DFT results

tetragonal BaMn2Sb2 (I4/mmm) was studied in PBE, where its crystallographic density D_x equals 6.02 g/cc, its E_compound − E_competing phases equals 44 meV per atom and its cohesive energy (E_coh) equals 3.42 eV/atom.

In the lab, VF3 (R-3c) shows a formation enthalpy of -1263 kJ/mol, or -3.272 eV/atom (quoted experimental enthalpy). Within r²SCAN+U, orthorhombic vanadium(III) fluoride (Cmcm) is found to have a formation energy from the elements of -3.19 eV/atom.

tetragonal Rb9Mn2Se4Cl5 (I4/mmm) was studied in r²SCAN+rVV10, where its formation energy from the elements equals -1.74 eV/atom.

Experiment gives BaGa2GeSe6 (R3) a band gap of 2.38 eV. Within an optimally tuned hybrid with spin-orbit coupling, triclinic BGGSe (P1) is found to have a computed band gap E_g of 3.13 eV.

Within r2SCAN, hR24-WB3 (R-3m) is found to have a modulus of rigidity (G) of 254 GPa and a tensile modulus of 594 GPa.

K2PdF4 (C2/m) was studied in DD-r²SCANH with spin-orbit coupling, where its computed band gap E_g equals 7.68 eV.

CsMgPO4 (P21/c) was studied in r2SCAN, where its formation energy from the elements equals -2.73 eV/atom.

trigonal K3Nb3O6(BO3)2 (P31m) was studied in r2SCAN, where its net spin moment equals 0.00 Bohr magnetons per atom.

Cs2Li2ZrTe4 (P42/mcm) was studied in PBE, where its volume per atom equals 39.4 Å^3/atom.

Within PBE, hexagonal CsK3Se (P6_3/mmc) is found to have a formation energy from the elements of -0.54 eV/atom.

Within HSE06, Os2SbAsTe2 (P21) is found to have a computed band gap E_g of 1.76 eV.

Within r²SCAN+U, monoclinic iron tetrapolyvanadate (P2/m) is found to have a largest atom-resolved magnetic moment of 3.68 μB, a magnetization of 0.00 T and a magnetic energy difference ΔE = E_other − E_FM (lowest-energy other order) of -176.1 meV per magnetic atom.

Within HSE06, elpasolite-type Rb2NaAlF6 is found to have a computed minimum direct band gap of 9.48 eV.

orthorhombic RbCuZnF6 (Imma) was studied in r2SCAN, where its crystallographic density D_x equals 4.15 g/cc, its E_compound − E_competing phases equals -19 meV per atom and its cohesive energy (E_coh) equals 3.61 eV/atom.

Within the RPA on formation and cohesion (on PBEsol's orbitals), tetragonal ZrZnAl2 (P4/mmm) is found to have an E_coh (RPA) of 3.87 eV/atom.

Be2TcN3 (P63/mmc) was studied in PBEsol, Reuss's bound at 300 K, where its PBEsol Reuss bulk modulus K_R at room temperature equals 257.7 GPa.

Within PBE, orthorhombic K2Ni3S4 (Fddd) is found to have a computed minimum direct band gap of 0.80 eV.

When CuTaO3 (R-3c) is measured, the band gap is 2.23 eV (powder, diffuse reflectance). Within HSE06, rhombohedral CuTaO3 (R-3c) is found to have a computed band gap E_g of 2.11 eV.

Within HSE06, orthorhombic MnFeSiO4 (Cmc2_1) is found to have a Heyd–Scuseria–Ernzerhof (HSE06) energy gap E_g of 2.79 eV.

Experiment gives Cs2Mn3S4 (Ibam) a density of 3.83 g/cm³ (orthorhombic, single crystal, pycnometry). Within PBE, orthorhombic Cs2Mn3S4 (Ibam) is found to have a crystallographic density D_x of 3.98 g/cc, an E_compound − E_competing phases of -95 meV per atom and a cohesive energy (E_coh) of 3.77 eV/atom.

Within r²SCAN+rVV10, LaRhSi (P4/nmm) is found to have a formation energy from the elements of -1.00 eV/atom.

Within HSE06+D3, Sr3PbI4F4 (P4mm) is found to have a computed minimum direct band gap of 3.46 eV, a crystallographic density D_x of 5.79 g/cc and an E_compound − E_competing phases of 46 meV per atom.

Within r2SCAN, BaNi5InP2 (P4/mmm) is found to have a formation energy from the elements of -0.59 eV/atom.

orthorhombic YPtSn (Imm2) was studied in r2SCAN, where its formation energy from the elements equals -1.10 eV/atom.

Within r²SCAN+rVV10, orthorhombic Cs3TaS4 (Pnma) is found to have a crystallographic density D_x of 4.16 g/cc, an E_compound − E_competing phases of -212 meV per atom and a cohesive energy (E_coh) of 4.42 eV/atom.

spinel zinc manganite was studied in HSE06, where its largest atom-resolved magnetic moment equals 3.30 μB, its magnetization equals 0.00 T and its magnetic energy difference ΔE = E_other − E_FM (lowest-energy other order) equals -51 meV per magnetic atom.

Within r2SCAN, rhombohedral LaPa2Zn9 (R-3m) is found to have a formation energy from the elements of -0.21 eV/atom.

orthorhombic Ti3Ta3P2 (Fmm2) was studied in PBE, where its formation energy from the elements equals -0.76 eV/atom.

Ag2VO4 (C2/m) was studied in HSE06, where its Heyd–Scuseria–Ernzerhof (HSE06) energy gap E_g equals 1.02 eV.

tetragonal Li3Pt2H12 (P-4m2) was studied in r2SCAN, where its crystallographic density D_x equals 5.03 g/cc, its E_compound − E_competing phases equals 141 meV per atom, its cohesive energy (E_coh) equals 2.79 eV/atom and its DOS at the Fermi level equals 0.09 per eV per atom.

Within r²SCAN+rVV10, tetragonal Si(OH)4 (I4_1/a) is found to have a crystallographic density D_x of 2.00 g/cc, an E_compound − E_competing phases of 44 meV per atom and a cohesive energy (E_coh) of 4.53 eV/atom.

monoclinic WCo3B4 (Pm) was studied in r2SCAN, where its modulus of rigidity (G) equals 146 GPa and its tensile modulus equals 374 GPa.